First-principles data

Compound & Space group & System & Method & Remark & Result & measured \\
\hline
ScPb$_2$TaO$_6$ & #38 & - & DFT (PBEsol) & - & lattice constant a 8.099 Å; lattice constant b 5.765 Å; lattice constant c 5.839 Å; density 8.969 g/cm³; mean distance to the nearest neighbour 2.044 Å & - \\
Sn$_2$GeC & #6 & - & DFT-LDA & - & formation energy 0.56 eV per atom & - \\
AlGaNSb & #7 & under uniaxial strain of +1% in the [001] direction & LAK & - & density of states within about 0.4 eV of the Fermi level 0.066 states/eV per atom & - \\
cubic aluminum phosphide & - & - & GW (G0W0@PBE) & - & calculated band gap 2.38 eV & band gap = 2.43 eV \\
LiMn3Fe2O8 & R3m & at 1.5 GPa & SevenNet-l3i5 (machine-learned potential) & - & volume 10.9 Å³ per atom & - \\
phenacite-type germanium nitride & - & P63 starting geometry & revTPSS & doubtful: it includes the strain energy of another functional's geometry & formation energy 0.00 eV per atom & Ge3N4 (phase not stated): formation enthalpy = -61.9 kJ/mol (298 K) \\
NaHZnSiO$_4$ & #19 & - & DFT (PBEsol) & - & longest distance from Na to its first shell of neighbours 2.782 Å & - \\
MnTi$_2$SnO$_6$ & #146 & - & DFT-LDA & doubtful & hole mass (harmonic mean over directions) 1.903 m_e & - \\
MgZn2O3 & P3m1 & +2.4% biaxial strain in the (0001) plane & DFT (PBEsol) & - & strain normal to the (0001) plane -2.905 % & - \\
Ti2Ga6C & Fm-3m & - & DFT-LDA & - & density of states within about 0.2 eV of the Fermi level 0.812 states/eV per atom & - \\
L21 TiAlRu$_2$ & - & - & r2SCAN meta-GGA & - & volume 13.9 Å³ per atom & - \\
Ge$_3$S$_2$Se & #139 & - & SevenNet-0 (machine-learned potential) & - & lowest optical phonon at the zone centre (negative if imaginary) -169.5 cm⁻¹ & - \\
tin dioxide & #180 & - & PBE+D3(BJ) & doubtful & hole mass (harmonic mean over directions) 6.477 m_e & - \\
Cu$_4$O$_3$ & #141 & -3% (001) biaxial strain & DFT (PBE) & - & calculated band gap 0.00 eV & Cu4O3 (I41/amd): optical gap = 1.37 eV (the onset of strong absorption, above a weaker tail, at room temperature, by optical absorption, on a film) \\
delta-tungsten carbide & - & +3.6% shear, axes [1$\bar{1}$00] and [11$\bar{2}$0] & r2SCAN meta-GGA & - & density of states within about 0.2 eV of the Fermi level 0.127 states/eV per atom; energy relative to the unstrained cell 10.35 meV/atom; shear stress 8.858 GPa & - \\
ordered Mg$_{0.25}$Cd$_{0.5}$Hg$_{0.25}$S & #38 & - & DFT (PBE) & - & formation energy -0.70 eV per atom & - \\
KBiF4 & Cmmm & - & RPBE & without LO-TO splitting & highest zone-center phonon 438 cm⁻¹ & - \\
Ag4CuNiSn2 & Pm & -2.4% biaxial strain in the (001) plane & DFT (PBE) & - & longest distance from Ni to its first shell of neighbours 3.321 Å; strain normal to the (001) plane 4.190 % & - \\
MgCd$_2$Zn$_3$O$_6$ & #21 & - & DFT (PBE) & - & lattice constant a 4.800 Å; lattice constant b 14.34 Å; lattice constant c 4.796 Å; density 5.444 g/cm³; mean distance to the nearest neighbour 2.041 Å; shortest distance from Mg to its first shell of neighbours 1.995 Å & - \\
In3GaTe2Se2 & P3m1 & +2.4% biaxial strain in the (0001) plane, other dimensions held & HSE06@PBE & doubtful: a single step from semilocal orbitals may not be sound here & calculated smallest direct gap 0.434 eV & - \\
KLi6BiO6 & R-3m & - & revPBE+D3(BJ) & doubtful: it includes the strain energy of another functional's geometry & formation energy -1.77 eV per atom & - \\
ordered GeS$_{0.5}$Te$_{0.5}$ & #6 & -1% (001) biaxial strain & DFT (PBE) & - & volume 25.6 Å³ per atom & - \\
MoFeGa & #107 & - & DFT (PBE) & doubtful & density of states within about 0.2 eV of the Fermi level 0.745 states/eV per atom; mean Fermi velocity 2.962 10⁵ m/s & - \\
ordered InP$_{0.25}$As$_{0.75}$ & #7 & - & MACE-MPA-0 (machine-learned potential) & without LO-TO splitting & highest zone-center phonon 301 cm⁻¹ & - \\
W3PtS8 & P-6m2 & - & DFT-LDA & doubtful: it includes the strain energy of another functional's geometry & formation energy -0.80 eV per atom & - \\
graphite (C) & P63/mmc & -2.4% biaxial strain in the (0001) plane, other dimensions held & DFT-LDA & - & lowest optical phonon at the zone centre (negative if imaginary) 45.63 cm⁻¹ & - \\
HfZrNb3CN4 & Imm2 & -2% biaxial strain in the (001) plane & DFT (PBE) & - & longest distance from C to its first shell of neighbours 2.265 Å; strain normal to the (001) plane 2.213 % & - \\
TaNb$_2$N$_3$ & #71 & under an applied pressure of 4 GPa & DFT (PBEsol) & - & density of states within about 0.2 eV of the Fermi level 0.453 states/eV per atom & - \\
Tl$_2$Te$_5$ & #87 & - & PET-OMat-S (machine-learned potential) & - & bulk modulus 18 GPa & - \\
GeO & P4/nmm & - & rev-vdW-DF2 & - & volume 14.3 Å³ per atom & - \\
Ag$_3$CuCo$_2$Sn$_2$ & #38 & - & DFT (PBEsol) & - & longest distance from Co to its first shell of neighbours 2.867 Å & - \\
Fe2TiO5 & Cmcm & -1.5% biaxial strain in the (100) plane & DFT (PBEsol) & - & volume 11.1 Å³ per atom & unstrained Fe2TiO5 (Cmcm): volume = 11.32 Å³/atom (diffraction) \\